Calculated properties

| Compound | Symmetry | Case | Theory | Remark | Result | measured |
|---|---|---|---|---|---|---|
| DyIr3B2 | P6/mmm | (11-21) surface | RPBE | - | adsorption energy of intact N2 (RPBE) -0.44 eV | - |
| RbOH | Pnma | - | DD-r2SCANH with spin-orbit coupling | - | E_g^dir − E_g (DD-r2SCANH) 0.00 eV | - |
| HfGeTe | P4/nmm | - | r²SCAN | - | formation energy from the elements -0.76 eV atom⁻¹ | - |
| Sr2BaS3 | I4/mmm | - | the study of doping limits (r2SCAN, against HSE06's band edges) | - | VBM-referenced Fermi energy at the hole-doping limit -0.19 eV; upper limit of the Fermi level under n-type doping, measured down from the CBM -1.38 eV | - |
| MoV2O8 | Cm | - | r²SCAN | - | density 3.71 g cm⁻³; energy relative to the most stable decomposition products 18 meV per atom; E_coh per atom 5.73 eV atom⁻¹ | - |
| KBF4 | I41/a | - | r²SCAN | - | formation energy from the elements -3.24 eV atom⁻¹ | KBF4 (Pnma): formation enthalpy = -1882 kJ/mol (298 K) |
| YCCl | C2/m | - | r2SCAN+rVV10 | - | density 3.82 g cm⁻³; energy relative to the most stable decomposition products 17 meV per atom; E_coh per atom 6.00 eV atom⁻¹; DOS(E_F) 0.24 per eV per atom | - |
| PdHoGe | Imm2 | - | r²SCAN | 4f moments left out | total magnetic moment per atom 0.00 μB/atom | - |
| K2NaScBr6 | P21/c | - | r²SCAN | - | calculated band gap 3.77 eV | - |
| Ir3U | Pm-3m | - | r²SCAN | - | formation energy from the elements -0.67 eV atom⁻¹ | - |
| diamond (C) with 10^19 cm⁻³ of boron incorporated during growth at 900 °C | - | - | r2SCAN | - | log10 of the p-type carrier density in 1/cm³ 17.80; common logarithm of the solubility per cubic centimeter 18.71; dopant chemical potential relative to saturation 0.121 eV | - |
| GaN: GaN with 2 C added and 1 N removed, structure 938499 | - | - | PBEsol | - | E − E_initial -0.59 eV | - |
| ScK3Br6 | R3 | - | r2SCAN+rVV10 | - | density 3.07 g cm⁻³; E_coh per atom 3.54 eV atom⁻¹ | - |
| AuYGe | P63mc | - | GGA-PBE | - | density 9.35 g cm⁻³; energy relative to the most stable decomposition products -82 meV per atom; E_coh per atom 4.51 eV atom⁻¹; DOS(E_F) 0.15 per eV per atom | - |
| PbPd2Dy5 | I4/mcm | - | r²SCAN | - | density 9.96 g cm⁻³; energy relative to the most stable decomposition products 21 meV per atom; DOS(E_F) 0.91 per eV per atom | - |
| NiCuP | F-43m | - | r²SCAN | - | atomic volume 12.5 A^3/atom | - |
| CdKPO4 | I-4 | - | a hybrid's calculation of manganese's light (HSE06 ΔSCF on r2SCAN+U's structure, scaled to measurement) | - | E_em(Mn²⁺) 2.13 eV | - |
| NbIBr | F-43m | - | r²SCAN | - | total magnetic moment per atom 0.00 μB/atom | - |
| AlMgLa3S7 | P63 | - | r²SCAN | - | density 4.13 g cm⁻³; energy relative to the most stable decomposition products -15 meV per atom; E_coh per atom 5.30 eV atom⁻¹ | - |
| Pd4NaRbP4 | Amm2 | - | r²SCAN | - | atomic volume 21.7 A^3/atom | - |
| YNiSn | Pnma | (101) surface | PET-MAD | - | E_ads(CH4, molecular) (MLIP energies and geometries) -0.34 eV; dissociative adsorption energy of CH4 with fragments on neighboring sites, relaxed and evaluated with a machine-learned potential -0.51 eV | - |
| Pt3Pd4Ni2V | P2/m | - | r²SCAN | - | density 13.91 g cm⁻³; energy relative to the most stable decomposition products 48 meV per atom; E_coh per atom 4.93 eV atom⁻¹; DOS(E_F) 0.93 per eV per atom | - |
| K3Br2Cl | I4/mmm | H_i | r2SCAN, against HSE06's band edges | - | donor level of interstitial hydrogen below the conduction-band minimum 2.24 eV; acceptor ionization energy ΔE_A from the valence band edge 3.72 eV; deepest defect transition level, from the nearer of the VBM and CBM 2.24 eV | - |
| ZnPt | Pm-3m | - | r²SCAN | - | density 15.30 g cm⁻³; E_coh per atom 4.15 eV atom⁻¹; DOS(E_F) 0.463 per eV per atom | - |